DFT results

crystal	space group	functional	mean atomic volume [A^3/atom]	experimental value
AlTaO4	C2/m	r2SCAN	11.8	volume = 11.73 Å³/atom (diffraction)
Li3Ni2MnO6	C2	r2SCAN+U	8.3	-
SrRuSi	P4/nmm	r2SCAN	25.5	-
CsK2As7	P-1	r2SCAN	34.5	-
MgNiO3	P6322	r2SCAN+U	9.9	-
MnCoAs	P4/nmm	PBE	13.3	-
Ni3Mn2TiO8	Cm	r2SCAN+U	9.9	-
LiMoF4	Pbcn	r2SCAN+U	11.9	-
BaLa2S4	C2/m	r2SCAN+rVV10	29.4	-
Sr3CaSi8	R32	r2SCAN	22.9	-
KMnF4	P21/c	r2SCAN+U	14.4	-
NiMn2N2	I4/mmm	r2SCAN	9.7	-
VOBr	Pmmn	r2SCAN+U	18.8	volume = 17.92 Å³/atom (diffraction)
LiSmS2	R-3m	vdW-DF-cx	20.8	-
PaGeO4	I41/amd	r2SCAN	14.0	-
TiZn	P4/mmm	r2SCAN+rVV10	15.2	-